Sc2Rh3Ga9 intermetallic in C2/c by DFT (r2SCAN) => bulk modulus 134 GPa
silver tantalum oxide Ag5Ta4O12 in F-43m, (210) surface by DFT (r2SCAN) (remark: perhaps lowered by a distortion) => surface energy 0.73 J/m²
molybdenum phosphide Mo5P6 in Pm by DFT (r2SCAN) => density 6.67 g/cm³, energy above competing phases 46 meV/atom, cohesive energy 5.03 eV/atom, states at Fermi level 0.34 per eV per atom
IrGa7In6Cu14O28 in P-3 by r2SCANh => theoretical band gap with spin-orbit coupling 1.56 eV, density 6.66 g/cm³, energy above competing phases 65 meV/atom
PdBi in P63/mmc, (10-11) surface by r2SCAN+rVV10 => surface energy 1.00 J/m²
TlPb7 intermetallic in Fm-3m by DFT (r2SCAN) => volume 30.9 Å³ per atom
Si2(CN2)N2 in Aea2 by DFT (r2SCAN) => density 2.23 g/cm³, energy above competing phases 85 meV/atom, cohesive energy 5.93 eV/atom
alpha-VAgO3 by r2SCAN+rVV10 => volume 13.6 Å³ per atom; vs lab value: volume 14.08 Å³/atom (diffraction)
cobalt nickel tin sulfide CoNi2Sn2S2 in C2/m by DFT (r2SCAN) => density 7.02 g/cm³, energy above competing phases 34 meV/atom, cohesive energy 4.13 eV/atom, states at Fermi level 0.29 per eV per atom
Cu2AgPS4 in Pmn21 by DFT (r2SCAN) => density 4.43 g/cm³, energy above competing phases -2 meV/atom, cohesive energy 3.57 eV/atom
CH3NH3TlGe2Br6 in R3 by r2SCAN+rVV10 => density 4.01 g/cm³, cohesive energy 3.24 eV/atom
B3AsP2 in P3m1 by hybrid DFT (HSE06) => theoretical least direct gap 3.25 eV, theoretical band gap with spin-orbit coupling 1.47 eV
NiB in Cmcm, (010) surface by DFT (r2SCAN) => adsorption energy of whole CH4 in r2SCAN -0.06 eV
potassium tantalum selenide K4Ta2Se9 in Pc by SCAN => magnetic moment 0.00 μB per atom
yttrium aluminum selenide YAl3Se6 in P-31c by an estimate of Ce³⁺'s light (r2SCAN+U ΔSCF and a learned potential's force constants, scaled to measurement) => estimated energy of Ce³⁺'s 5d-4f emission 2.75 eV
GaMn4Se4S4 in F-43m by r2SCAN+rVV10 => mean surface energy of the equilibrium shape 0.42 J/m², flatness of the equilibrium shape 1, elongation of the equilibrium shape 1, formation energy of a 5 nm particle -0.725 eV per atom